Calculated properties

| formula | space group | functional | result | experiment |
|---|---|---|---|---|
| K3Na2AlGe2S8 | P1 | r²SCAN | incompressibility 18 GPa | - |
| AlN (aluminium nitride) | P4_2/mnm | HSE06 | theoretical minimum direct energy gap 5.22 eV; volumetric mass density 3.15 g/cc; E_compound − E_competing phases 33 meV per atom | AlN (F-43m): smallest direct gap 5.93 eV (film, spectroscopic ellipsometry); AlN (P63mc): density 3.3 g/cm³ (ceramic, AlN > 97%) |
| ZnGa2GeN4 | P-42m | r²SCAN | Debye average elastic wave velocity (vm) 4.61 km/s; longitudinal sound velocity along the fastest direction 8.07 km/s; minimum acoustic velocity v_min over all propagation directions 3.21 km/s; polycrystalline specific acoustic impedance ρv_L 45.5 MRayl; minimum lattice thermal conductivity at 300 K (Cahill model) 1.36 W/mK | - |
| BaAg9 | C2/m | PBEsol | volume 22.0 Å³ per atom | - |